LiScPtSi (F-43m) by WC => formation enthalpy -0.9 eV/atom
Ga$_{2}$Al$_{3}$P$_{2}$Sb$_{3}$ (R3m) by DFT-PBEsol => transverse elastic wave velocity in the polycrystal 2.877 km s⁻¹, elastic-constant Debye temperature T$_{D}$ 324.8 K
TaRh5 (Cmmm) by optB88-vdW (remark: doubtful: it includes the strain energy of another functional's geometry) => formation enthalpy -0.4 eV/atom
Mg6Ir2Cu (P-3m1) by DFT-PBEsol => volume 16 Å3/atom
Sr$_{3}$CaZn$_{2}$ (P4/mmm) by DFT-HSE06 => computed E$_{g}$ 0.0 eV
Y$_{2}$ZnNi$_{3}$ (R$\bar{3}$m) by HISS+SOC => DOS within ~0.2 eV of E$_{F}$ 0.427 states/eV per atom
TlF (P4/nmm), under 0.5 GPa by r²SCAN+rVV10 => volume 20 Å3/atom; vs experimental value: TlF (P4/nmm) at ambient pressure: volume = 21.91 Å³/atom (diffraction)
YTeI (Pmmn) by rev-vdW-DF2 (remark: without LO-TO splitting) => top zone-centre optical mode 185 cm^-1
KTlPdCl$_{3}$Br (Pm) by vdW-DF3-opt2 => orientationally averaged effective hole mass (harmonic average) 1.353 m₀, highest Γ-point phonon frequency of the simulation cell 317.8 cm^-1, ΔH$_{mix}$ relative to Tl$_{2}$PdCl$_{3}$Br (Amm2) and K$_{2}$PdCl$_{3}$Br (Amm2) 1.618 meV atom⁻¹
Ni3ZnSi2 (P6/mmm) by AM05 => DOS within ~0.2 eV of E$_{F}$ 0.454 states/eV per atom
ZnBiI (Cmcm), +1.6% strain along [001], no Poisson relaxation by PBEsol0 (remark: doubtful) => computed E$_{g}$ 1.0 eV
D022 VNi$_{3}$, +1.6% strain applied along the [001] axis by MEAM (force field) (remark: without LO-TO splitting) => top zone-centre optical mode 418 cm^-1
Hg$_{2}$Cd$_{4}$S$_{3}$Se$_{3}$ (P3m1) by DFT-r2SCAN => average electron effective mass 0.06 m₀
PtIr2CuAl4 (P4mm) by PET-OMat-S (machine-learned potential) => polycrystalline shear modulus in the Voigt-Reuss-Hill approximation 66.41 GPa, VRH-averaged elastic modulus E 177.3 GPa, single-crystal elastic constant C11 242.2 GPa, single-crystal elastic constant C12 141.5 GPa, single-crystal elastic constant C13 157.7 GPa, single-crystal elastic constant C33 211.4 GPa
SrPb$_{2}$Bi (P4/mmm), -1.6% (110) biaxial strain by sX-LDA => computed E$_{g}$ 0.0 eV
S (Cmme) by DFT (LDA) (remark: doubtful: it relaxed to a cell whose proportions differ from the given one's by over 8%) => lowest zone-center optical phonon frequency (negative if imaginary) 77.31 cm^-1
KLiZnS$_{2}$ (I$\bar{4}$m2) by DFT (LDA) => volume 19 Å3/atom
Rb$_{2}$TlInO$_{4}$ (P2/m), -2% (010) biaxial strain by TM => computed direct band gap 1.578 eV
PbNb$_{2}$O$_{6}$ (C2/m) by PBEsol+U => average electron effective mass 0.90 m₀
Mg$_{3}$ZnHg$_{2}$O$_{6}$ (Pm) by DFT-PBEsol => static dielectric constant κ 12
NaAgO$_{2}$ (C2/c) by SevenNet-l3i5+D3(BJ) (machine-learned potential) (remark: without LO-TO splitting) => top zone-centre optical mode 586 cm^-1
Sr$_{2}$HFCl$_{2}$ (P$\bar{4}$m2) by DFT-PBEsol => single-crystal elastic constant C33 69.59 GPa, single-crystal elastic constant C44 27.90 GPa, Poisson's ratio from the Hill-averaged bulk and shear moduli 0.272, longitudinal sound velocity v$_{l}$ (polycrystalline) 4.665 km s⁻¹, transverse elastic wave velocity in the polycrystal 2.609 km s⁻¹, elastic-constant Debye temperature T$_{D}$ 324.0 K
ZrZnSi (P-6m2) by HISS => volume 16 Å3/atom
rock-salt GaN (Fm-3m), +2% uniaxial strain along [001] by BEEF-vdW => volume 10 Å3/atom; vs experimental value: unstrained GaN (P63mc): volume = 11.52 Å³/atom (diffraction)